Crystal, Symmetry, System, Method, Calculated band-gap energy [eV], lab value
Cd3S2Se, P2/m, -1.6% biaxial strain in the (001) plane, GGA-PBEsol, 0.00, -
Ag3NbSe4, P-42m, -, HSE06@PBE, 1.76, -
La2CdSi, Amm2, -, r²SCAN, 0.00, -
ordered W0.5Mo0.5SSe, P-6m2, "+1% biaxial strain parallel to (0001), zero out-of-plane strain", HSE06@PBE, 1.24, "W0.5Mo0.5SSe (alloy, P63/mmc): optical gap 1.74 eV (nanostructure, UV-Vis absorbance)"
ordered Cd0.2Hg0.2Zn0.6S, R3m, -2.25% biaxial strain parallel to (11-20), LDA, 0.63, -
IrCo2Ni, P2_1/m, -, GGA-PBE, 0.00, -
In5Sn, R32, -, GGA-PBEsol, 0.00, -
AgAu2, Cmcm, -, vdW-DF2, 0.00, -
spinel MgGa2O4, Fd-3m, -2% biaxial strain in the (001) plane, HSE06@PBE, 5.04, -
LaSi2TaO8, I-4m2, under 2.5 GPa, HSE03, 4.44, -
Ti3Fe6Sn2C, P-3m1, -, GGA-PBEsol, 0.00, -
silver chromite (AgCrO2), C2/m, -2% biaxial strain parallel to (100), GGA-PBEsol, 0.69, unstrained AgCrO2 (R-3m): band gap 1.68 eV
ordered AlAs0.75Sb0.25, R3m, -1% biaxial strain parallel to (0001), GGA-PBE, 0.63, -
ordered Cd0.25Zn0.75Se0.5Te0.5, P-4m2, constrained to the CdZn3S2Te2 lattice, GGA-PBE, 0.94, -
cubic perovskite calcium zirconate, -, constrained to the SrZrO3 lattice, GW (G0W0@PBEsol), 4.80, -
Na2CO3, C2/m, +2% biaxial strain in the (010) plane, GGA-PBE, 3.70, -
GeCSe4, C2/m, under 1.5 GPa, r²SCAN, 0.20, -
rock salt barium telluride, Fm-3m, -, r²SCAN, 1.96, -
Na3Cl2Br, I4/mmm, +3% biaxial strain parallel to (110), GW (G0W0@PBE), 7.30, -
MoTiAgAl6, P2, at 7.5 GPa, GGA-PBEsol, 0.00, -
luzonite-type In3GaAs4, P-43m, +1.5% biaxial strain in the (001) plane, GGA-PBEsol, 0.00, "unstrained In3GaAs4 (alloy, F-43m): band gap 0.57 eV (13 K, photoluminescence)"
ordered Mg0.5Zn0.5O, Pmmn, "+2% biaxial strain parallel to (010), zero out-of-plane strain", HSE06@PBE, 3.94, "Mg0.5Zn0.5O (alloy): band gap 4.5 eV (film, metastable solid solution)"
BiSb, P21/m, -, r²SCAN, 0.00, -
YScIn2N4, R-3m, "uniaxial strain ∥ [11-20]: -4.5%, transverse dimensions constant", GGA-PBEsol, 1.50, -
cubic perovskite lanthanum aluminate, -, sheared by +3.38% between the [001] and [110] axes, GW (G0W0@PBEsol), 4.80, unstrained LaAlO3 (amorphous): band gap 5.6 eV
ScPdSb, F-43m, on the lattice of ScNiSb, HSEsol, 0.57, unstrained ScPdSb (F-43m): band gap 0.23 eV
Cs6OBr4, R-3c, -2.25% biaxial strain parallel to (10-10), PBE0, 3.85, -
hydrogen (H), I4/mmm, -1.2% axial strain in the [001] direction, GW (G0W0@LDA), 14.26, "unstrained H2 (solid, P63/mmc): band gap 15.0 eV (solid molecular hydrogen)"
wurtzite cadmium sulfide, -, +3% biaxial strain parallel to (0001), HSE06@PBE, 1.86, unstrained CdS (P63mc): band gap 2.4 eV (bulk)
Sc3BiO6, R3, -, HSE, 4.18, -
ordered W0.25Mo0.75S1.5Se0.5, Pm, -1% axial strain in the [010] direction, GW (G0W0@PBE), 1.27, -
2H-gallium phosphide, -, "uniaxial strain ∥ [1-100]: +1.5%, transverse dimensions constant", GGA-PBEsol, 1.14, "GaP (P63mc): band gap 2.19 eV (nanostructure, film, 10 K, photoluminescence excitation)"